First-principles data

crystal	symmetry	theory	remark	result	experiment
rocksalt NiO	-	LDA	-	a-axis lattice constant 4.061 Å	a = 4.177 Å (fcc)
silver palladium oxide (Ag$_2$PdO$_2$)	Immm	RPBE	-	a-axis lattice constant 3.089 Å; cell length b 4.586 Å; c lattice constant 10.730 Å	a = 3.008, b = 4.555, c = 9.898 Å (diffraction, on the paper's own axes)
ScAlO$_3$ perovskite	-	PBE+D3	-	a-axis lattice constant 5.232 Å; cell length b 7.229 Å; c lattice constant 4.933 Å	a = 5.232, b = 7.205, c = 4.937 Å (283 K, diffraction, on the paper's own axes)
CsTa3O6(SeO3)2	P-3m1	r²SCAN	-	a-axis lattice constant 5.550 Å; c lattice constant 10.668 Å	a = 5.515, c = 10.571 Å (293 K, diffraction)
AgBiP$_2$Se$_6$	R-3	BLYP	it relaxed far from the starting structure	a-axis lattice constant 6.961 Å; c lattice constant 76.756 Å	a = 6.644, c = 39.636 Å (powder X-ray diffraction)
orthorhombic perovskite SrZrO$_3$	Pnma	r²SCAN+D3	-	a-axis lattice constant 5.823 Å; cell length b 8.185 Å; c lattice constant 5.777 Å	a = 4.101 Å (perovskite, on the paper's own axes)
C15 TaCo2	Fd-3m	r²SCAN+D4	-	a-axis lattice constant 6.741 Å	a = 6.765 Å (MgCu2 type)
monazite CePO$_4$	-	PBE+D3	-	a-axis lattice constant 6.475 Å; cell length b 7.043 Å; c lattice constant 8.219 Å; interaxial angle β 126.21 degrees	b = 7.016 Å (diffraction, on the paper's own axes)
KEuSiS$_4$	P2$_1$	B3LYP	-	a-axis lattice constant 6.682 Å; cell length b 6.840 Å; c lattice constant 8.763 Å; interaxial angle β 105.99 degrees	-
MnPSe$_3$	R-3	B3LYP	it relaxed far from the starting structure	a-axis lattice constant 6.530 Å; c lattice constant 34.298 Å	a = 6.38 Å
mullite-type BiMn$_2$O$_5$	-	GGA-PBE	-	a-axis lattice constant 7.594 Å; cell length b 8.615 Å; c lattice constant 5.766 Å	a = 7.54, b = 8.534, c = 5.766 Å (diffraction, on the paper's own axes)
intermetallic Co$_2$Al$_5$	P6$_3$/mmc	MS2	-	a-axis lattice constant 7.613 Å; c lattice constant 7.527 Å	a = 7.671, c = 7.62 Å (hexagonal)